Computed values

Within r²SCAN, Li3BN2 [P21/c] is found to have a G-modulus of 37 GPa and an elastic modulus of 94 GPa.

TaMn2Pt9 [P4/mmm] was studied in r²SCAN, where its net magnetization equals 0.8 μB/atom.

Within r²SCAN, NiAs-type platinum monobismuthide is found to have a G-modulus of 32 GPa and an elastic modulus of 89 GPa.

Within diffusion Monte Carlo on cohesion (with LDA's fixed nodes, against r2SCAN), Ca2SF2 [P-3m1] is found to have a diffusion Monte Carlo correction to the cohesive energy of -0.14 eV/atom.

The (100) surface of SrFeSbO5 [C2/c] was studied in r2SCAN+U, where its ionisation energy equals 5.8 eV.

Ti2CoNi [Fm-3m] was studied in r²SCAN, where its ρ equals 6.61 g/cm³, its E_compound − E_competing phases equals 50 meV atom⁻¹, its cohesion energy equals 5.02 eV/atom and its density of states at the Fermi energy equals 0.79 per eV per atom.

NbVNi [Amm2] was studied in r²SCAN, where its volume per atom equals 14 Å³/atom.

Within HSE, GaV3O8 [Cm] is found to have a theoretical E_g^dir of 2.24 eV, a ρ of 4.28 g/cm³ and an E_compound − E_competing phases of 30 meV atom⁻¹.

half-Heusler yttrium palladium bismuthide was studied in the RPA on a second structure type (on r2SCAN's orbitals), where its random phase approximation (RPA) energy difference, ZrBeSi prototype minus this structure equals 191 meV atom⁻¹ and its absolute energy difference with respect to the ZrBeSi-type polymorph in the random-phase approximation equals 191 meV atom⁻¹.

corundum-type Mg4Nb2O9 was studied in HSE, where its theoretical E_g^dir equals 5.27 eV and its theoretical band gap including spin-orbit coupling equals 5.24 eV.

bismuth scandate [R3c] was studied in r²SCAN, where its ρ equals 7.27 g/cm³, its E_compound − E_competing phases equals 27 meV atom⁻¹ and its cohesion energy equals 5.51 eV/atom.

ullmannite-type IrSbS was studied in r²SCAN, where its net magnetization equals 0.0 μB/atom.

Ti4O3N [Pm-3m] was studied in r²SCAN, where its ΔE_f equals -2.4 eV/atom.

beta′-gadolinium molybdate was studied in r2SCAN+U, where its compression modulus equals 44 GPa.

Experimentally, Na5Hf2F13 (C2/m) has a volume of 13.40 Å³/atom (293 K, diffraction). Na5Hf2F13 [C2/m] was studied in r²SCAN, where its volume per atom equals 13 Å³/atom.

Ni5SiO4(BO3)2 [Pnma] was studied in r2SCAN+U, where its ρ equals 5.18 g/cm³ and its E_compound − E_competing phases equals 0 meV atom⁻¹.

Within r2SCAN+rVV10, diselenium diiodide(0 1 0) surface [Aea2] is found to have an ionisation energy of 5.7 eV.

BaCoSi2 [Cmcm] was studied in r²SCAN, where its highest magnetic moment on any atom equals 1.36 Bohr magnetons, its magnetization equals 0.00 T, its spin polarization ratio at the Fermi energy (absolute value) equals 0.00 % and its ferromagnetic stabilization energy relative to the lowest competing magnetic order equals -36 meV per magnetic atom.

Within r²SCAN, GdNi7O12(1 0 0) surface [Im-3] is found to have a surface energy γ of 1.6 J/m2.

half-Heusler ZrCoBi was studied in r2SCAN+rVV10, where its ρ equals 10.19 g/cm³, its E_compound − E_competing phases equals -93 meV atom⁻¹ and its cohesion energy equals 4.94 eV/atom.

Within r²SCAN, MgNi2O3 [P-3m1] is found to have a highest magnetic moment on any atom of 1.61 Bohr magnetons, a magnetization of 0.00 T and a ferromagnetic stabilization energy relative to the lowest competing magnetic order of -87 meV per magnetic atom.

Ga2SiSe [Pna21] was studied in r2SCAN+rVV10, where its G-modulus equals 38 GPa and its elastic modulus equals 95 GPa.

diphosphorus tetrachloride(1 0 -3) surface [P21/c] was studied in r2SCAN+rVV10, where its surface energy γ equals 0.1 J/m2.

SrCuTeF [P4/nmm] was studied in r²SCAN, where its volume per atom equals 21 Å³/atom.

Within the RPA on the volume (on PBEsol's orbitals), Na2S4O6·2H2O [C2] is found to have a V_0 (RPA) of 13.32 Å³/atom.

Within r²SCAN, NdFeRu [Imma] is found to have a noncollinear (NCL) energy gain ΔE vs. the lowest collinear (CL) state of 0.0 meV per magnetic atom, a noncollinear stabilization energy with the crystal structure held fixed of 0.0 meV per magnetic atom, an E(lowest coplanar or collinear) − E(noncoplanar) of 0.0 meV per magnetic atom, an energy gain ΔE of the lowest spin order identified, collinear or noncollinear, vs. the candidate's own order of 0.0 meV per magnetic atom and a ΔE = E(FM) − E(lowest order, noncollinear included) of 0.0 meV per magnetic atom.

Ti2Pd3(1 0 0) surface [Cmcm] was studied in r²SCAN, where its surface energy γ equals 2.0 J/m2.

NbCrGe(11-22) surface [P-62m] was studied in r²SCAN, where its surface energy γ equals 2.1 J/m2.

ferroelectric barium monoaluminate was studied in r²SCAN, where its G-modulus equals 42 GPa and its elastic modulus equals 109 GPa.

Experimentally, BaAl2O(BO3)2 (R32) has an optical gap of 6.19 eV. BaAl2O(BO3)2 [R32] was studied in HSE, where its theoretical E_g^dir equals 6.43 eV.

Within r²SCAN, PuGa4 [Imma] is found to have a net magnetization of 0.0 μB/atom.

MnRh2O4 [Fd-3m] was studied in r2SCAN+U, where its ΔE_f equals -1.3 eV/atom.